First-principles data

At the DFT-PBEsol level, the neutral Mo vacancy (Vac_Mo) (site 1 of 2) in VMo3N4 (P-3m1, No. 164) (32-atom cell, from the pure elements) shows a ΔEf of 2.07 eV. At the MACE-MPA-0+D3(BJ) (machine-learned potential) level, In2SeS (P3m1) shows a volume of 28.7 A^3/atom. At the revPBE level, the (11-20) face of FeCo2 (P-3m1, No. 164) (6.2 Å film) shows a magnetic moment per atom of 2.03 Bohr magnetons per atom. At the DFT-r2SCAN level, Ge at the As position (GeAs) (next to 4 Ga) in InGaPAs (R3m, No. 160) (1 in 8) shows a substitution energy of 1.33 eV. According to DFT (LDA), Na3LiH4 (Pm-3m, No. 221) has a hole conductivity effective mass (directional harmonic mean) of 0.938 m₀. According to DFT (LDA), the (10-10) face of dimagnesium stannide (P-62m, No. 189) (4.9 Å film) has a workfunction of 3.78 eV. At the DFT-r2SCAN level, Al6P2As3Sb (Cm) shows a shortest interatomic distance of 2.388 Å. At the DFT-r2SCAN level, AlSb (F-43m) shows a K0 of 56 GPa. In the lab, it shows a bulk modulus of 57.3 GPa (4-coordinated). At the DFT-HSE06 level, a sheet of tetragonal silver monoiodide (P4/nmm, No. 129) (1 layer) shows a VBM depth below vacuum of 6.36 eV. According to DFT-PBE, the (110) face of gallium(III) antimonide (11.0 Å film) has a calculated direct band gap of 0.620 eV. Measurements on bulk GaSb (zincblende, F-43m) find a band gap of 0.7 eV (300 K). According to HSE06@PBE, a sheet of WMoSe4 (Pmma, No. 51) (2 layers) has a calculated direct band gap of 1.754 eV. Experimentally, bulk WMoSe4 (alloy, P63/mmc) has a smallest direct gap of 1.56 eV (optical absorption at room temperature). At the r2SCAN+D3(BJ)-ATM level, the (11-20) face of quicksilver (P6_3/mmc, No. 194) (16.2 Å film) shows a workfunction of 4.64 eV. Measurements on Hg (solid, R-3m) find a work function of 4.43 eV (polycrystal, 173 K). According to DFT (LDA), a neutral Sn-on-Te antisite defect (SnTe) in Sn4S4SeTe3 (R3m, No. 160) (24-atom cell) has a near-Fermi-level density of states (DOS, window half-width ≈ 0.4 eV) of 0.358 states/eV per atom. At the DFT-PBEsol level, the (100) face of Zr5CN4 (C2/m, No. 12) (9.3 Å film) shows a near-Fermi-level density of states (DOS, window half-width ≈ 0.2 eV) of 0.344 states/eV per atom. At the MACE-MPA-0 (machine-learned potential) level, a neutral Sb vacancy in rock-salt LaSb (Fm-3m) (32-atom cell, Sb-rich) shows a ΔEf of 2.66 eV. According to DFT-PBEsol, the (11-20) surface of ZnSiN2 (P3m1) (13.8 Å film) has a VBM depth below vacuum of 4.95 eV. At the rev-vdW-DF2 level, a sheet of carbon (R-3m, No. 166) (3 layers) shows a nearest-neighbor distance averaged over all atoms of 1.423 Å, a vertical distance between the top and bottom atoms of 6.902 Å and a mean interlayer spacing ⟨d⟩ of 3.451 Å. At the HSE06@PBE level, a sheet of AlOCl (Pmmn) (2 layers) shows a calculated direct band gap of 7.468 eV. At the DFT (LDA) level, Sb at the Si position (SbSi) in PbSiGe2 (P-4m2, No. 115) (1 in 8) (remark: doubtful: it includes the strain energy of another functional's geometry) shows a substitution energy of 0.38 eV. At the DFT (LDA) level, a sheet of gallium monoselenide (C2/m, No. 12) (1 layer) shows an electron affinity (EA) of 3.83 eV. In the lab, GaSe (phase not stated) shows an electron affinity of 3.35 eV. According to DFT-PBEsol, ZrTiN2 (P4/mmm, No. 123) has a volume of 10.7 A^3/atom. According to DFT-PBE, the (11-20) face of indium mononitride (3.6 Å film) has a VBM depth below vacuum of 5.46 eV. At the DFT-PBEsol level, the (110) face of B2 RuTi (13.1 Å film) (remark: doubtful: it includes the strain energy of another functional's geometry) shows a surface energy of 2.86 J/m2. According to PW91, the (110) face of chalcopyrite cadmium germanium diarsenide (4.2 Å film) (remark: doubtful: it includes the strain energy of another functional's geometry) has a surface energy of 0.42 J/m2. At the PET-MAD-S 1.6 (machine-learned potential) level, Ti2SiGe (C2/m, No. 12) shows a K0 of 120 GPa. At the DFT-PBEsol level, the (11-20) face of copper indium oxide (R3m, No. 160) (3.5 Å film) (remark: doubtful: it includes the strain energy of another functional's geometry) shows a surface energy of 0.59 J/m2. According to r2SCAN+rVV10, the (001) face of InGaS3 (C2/m, No. 12) (14.0 Å film) (remark: doubtful: it includes the strain energy of another functional's geometry) has a surface energy of 0.91 J/m2. At the DFT-PBEsol level, the (11-20) face of Ba2SrSi6 (P-3m1, No. 164) (6.0 Å film) shows a calculated VBM–CBM gap of 0.00 eV. According to DFT (LDA), the (100) surface of In3N2As (Imm2) (7.5 Å film) has an electron affinity (EA) of 4.50 eV. At the SevenNet-l3i5 (machine-learned potential) level, TaVN2 (Imm2, No. 44) shows a volume of 9.9 A^3/atom. At the DFT-PBEsol level, a neutral Al-on-In antisite defect (AlIn) in InGaAl2O6 (R3, No. 146) (40-atom cell, from the pure elements) shows a ΔEf of -3.47 eV. According to DFT-PBE, the (11-20) face of Ga2SbBi (R3m, No. 160) (4.5 Å film) has an electron affinity (EA) of 3.82 eV.